Computed values

GaAlN2 (gallium aluminum nitride) [Pmn21], (100) slab, 4.8 Å thick film; PBE; IP: 5.45 eV
Y3InC (yttrium indium carbide) [Pm-3m]; r2SCAN; calculated energy gap between occupied and unoccupied states: 0.000 eV
CuInSe2 [P3m1], (11-20) surface, 4.1 Å film; PBEsol; IP: 5.05 eV; vs measured: CuInSe2 (I-42d): ionisation energy = 5.65 eV (single crystal, (011) face, photoelectron spectroscopy)
LuOBiS2 [P4/nmm], atomically thin sheet, thickness 1 layer; PBE+D3(BJ); cleavage energy E_cl: 0.67 J/m2
theta-aluminium oxide(100), 5.8 Å thick film; r2SCAN; calculated minimum direct energy gap: 5.213 eV; vs measured: bulk Al2O3 (sapphire, R-3c): band gap = 9.0 eV (300 K)
tungsten trisulphide [P4/ncc], atomically thin sheet, 2 ML; PBE; IP: 5.84 eV
magnesium chromite [I41/amd]; r2SCAN; maximum atom-resolved spin moment: 2.821 μ_B; vs measured: ordered moment = 2.08 μB (for Cr, neutron diffraction)
CoNiB2 (cobalt nickel boride) [Amm2], C substitutional on B (C_B) (next to 2 B), doped with 25% carbon; LDA (remark: doubtful: the average over energy may be far from the value at the Fermi level itself, and can even change the other way); DOS near E_F (about ±0.4 eV): 0.480 states/eV per atom
Hf4C3N [R-3m], Cl substituting for C (site 2 of 2), 1 in 12; PBEsol (remark: doubtful: it includes the strain energy of another functional's geometry); substitution energy: 1.56 eV
NaLiBaCa5N2 [Amm2]; PBE+D3(BJ) (remark: doubtful: it includes the strain energy of another functional's geometry); mixing enthalpy with respect to P-6m2 NaLiBa6N2 and P-6m2 NaLiCa6N2: 14.64 meV/atom
In4AlAs5 (indium aluminum arsenide) [I-4m2]; PET-OMat-S+D3(BJ) (machine-learned potential); isotropic shear modulus μ (Hill approximation): 27.36 GPa; modulus of elasticity (Hill average): 70.71 GPa; c11: 99.18 GPa; c12: 25.68 GPa; c13: 45.18 GPa; c33: 80.27 GPa
B3N2P(100) [Imm2], 5.5 Å thick film; PET-OMat-S+D3(BJ) (machine-learned potential); surface formation energy: 1.63 J/m2
YScTa2O8 (yttrium scandium tantalum oxide) [P2], neutral interstitial Li atom (Li_i), vs. pure elements, 24 atoms/cell; PBEsol; formation enthalpy: 0.64 eV
SnGe3Si8 [P3m1], neutral Ge vacancy (site 3 of 3), 36-atom cell, from the pure elements; r2SCAN (remark: doubtful: it includes the strain energy of another functional's geometry); formation enthalpy: 3.87 eV
Hf2Ru2AsP [P-6], Si substitutional on As (Si_As) (next to 6 Hf and 3 Ru), 1 out of 6; LDA; lattice parameter a: 6.374 Å; unit cell dimension c: 7.654 Å; mean distance between the dopant and its 9 nearest neighbours: 2.621 Å; relative variation of the volume per atom: -0.198 %
CsCl-type AlPd(110), 4.3 Å thick film; PBEsol; nearest-neighbor distance averaged over all atoms: 2.577 Å; distance between the top and bottom atomic planes of the slab: 2.082 Å; shortest interatomic distance d_min: 2.577 Å